First-principles data

compound, space group, theory, result, observed
chalcopyrite-type ZnSnSb2, -, r2SCAN+rVV10, volume 31.1 A^3/atom, -
LuNi2O4, Fd-3m, r²SCAN, "polarization contrast in reflectance at 633 nm 0 points; mean imaginary relative permittivity ε″ due to interband transitions in the 800–2500 nm range 3.1; volume-normalized absorption cross-section of a small spherical particle in water, averaged over λ = 700–1350 nm 11.4 μm² per μm³; volume-normalized absorption cross-section of a small spherical particle in water, averaged over λ = 400–700 nm 8.7 μm² per μm³", -
Zn2VN3, Cmc21, a thermal average over PBEsol's bands (fitted to HSE06's), HSE06 conductivity effective mass of electrons 0.822 mₑ, -
Y3SnSe2, C2/c, r²SCAN, density 5.74 g cm⁻³; decomposition energy ΔEd (compound minus competing phases) -3 meV per atom; atomisation energy per atom 5.13 eV/atom; D(EF) 0.28 per eV per atom, -
ScAlO3, R3c, r²SCAN, volume 9.8 A^3/atom, "ScAlO3 (Pnma): volume 9.30 Å³/atom (293 K, diffraction)"
wurtzite-derived Mg2SbN3, -, r2SCAN+rVV10, magnetization M 0.00 μB/atom, -
Mg2FeH6, Fm-3m, HSE06, calculated E_gap 4.25 eV, -
MgSiO3, Pbca, HSE06, calculated E_gap 6.77 eV, "band gap 8.8 eV (enstatite, 300 K, normal-incidence specular reflectance)"
LiIn3GaP3TeS(061) surface, C2, r2SCAN+rVV10, surface formation energy 0.72 J m⁻², -
Be5Si2N6, Cm, HSE06, volume 7.7 A^3/atom, -
Li3PSe4, Pmn2_1, r2SCAN+rVV10, B0 30 GPa, -
MnFeN2(100) surface, P-4m2, r²SCAN, surface formation energy 1.49 J m⁻², -
Nb6RhAl(221) surface, Pm-3, r²SCAN, surface formation energy 2.46 J m⁻², -
Y2B5, P21/c, r²SCAN, shear elastic modulus 103 GPa; elastic modulus 245 GPa, -
triclinic FeVO4, P-1, r2SCAN+U, ΔHf -2.07 eV/atom, formation enthalpy -277.72 kcal/mol (298 K)
chalcopyrite BeGeAs2, -, r²SCAN, electronic contribution to the dielectric constant from r2SCAN 11.08, -